DFT (r2SCAN) predicts that Mg₃Cd₃S₄Se₂ [P3m1] (+3% biaxial strain in the (0001) plane) has a volume of 26 Å³/atom. GFN1-xTB (tight binding) gives epsilon-Ti₂N (-1.2% biaxial strain in the (100) plane) an energy relative to the unstrained cell of -78.21 meV/atom and a mean in-plane stress, positive in tension of 5.287 GPa. rev-vdW-DF2 gives Sn₃S₂Se₄ [P3m1] an energy of formation of -0.4 eV/atom. DFT (r2SCAN) gives NbS₂ [Pa3̄] (remark: doubtful: it includes the strain energy of another functional's geometry) an energy relative to the R3m structure of 408.2 meV/atom. DFT-PBEsol gives CrPt₄Ni₃ [I4/mmm] (-3.6% uniaxial strain along [001], other dimensions held) a density of states within about 0.2 eV of the Fermi level of 1.453 states/eV per atom, a spin polarisation near the Fermi level of 5.26 %, a largest spin moment on one atom of 1.998 μB, a magnetocrystalline anisotropy (positive for an easy axis) of -0.214 meV/atom, a magnetocrystalline anisotropy per volume (positive for an easy axis) of -2.747 MJ/m³ and an orbital moment of the most magnetic element of 0.067 μB. PET-OMat-S (machine-learned potential) predicts that ZnCoO2 [Pmmm] (remark: doubtful) has a volume of 10 Å³/atom. HSE12s gives YNbSe₄ [I4₁/a] (at 2 GPa) a theoretical smallest direct gap of 1.063 eV. DFT (r2SCAN) gives Y₂CuAgSe₄ [Pm] (+2.4% biaxial strain in the (001) plane) a lattice constant a of 6.758 Å, a lattice constant b of 4.249 Å, a lattice constant c of 7.067 Å, a density of 5.442 g/cm³, a mean distance to the nearest neighbour of 2.601 Å and a shortest distance from Ag to its first shell of neighbours of 2.600 Å. r2SCAN+rVV10 predicts that Sr₂RuPt₃Si₄ [P4̄m2] has a density of states within about 0.2 eV of the Fermi level of 0.366 states/eV per atom. r2SCAN+D3(BJ) predicts that C₄H₁₀N₂O₄ [Pccn] (-1% biaxial strain in the (010) plane) has a volume of 8 Å³/atom. Experimentally, unstrained C4H10N2O4 (Pccn) has a volume of 8.60 Å³/atom (293 K, diffraction). DFT (r2SCAN) predicts that Cd₅Zn₂Se₂Te₅ [R3m] (+1.6% uniaxial strain along [0001]) has a mean transverse strain of -0.472 %. hybrid DFT (HSE06) predicts that Sc₆N [P3̄1m] has a theoretical band gap of 0.0 eV.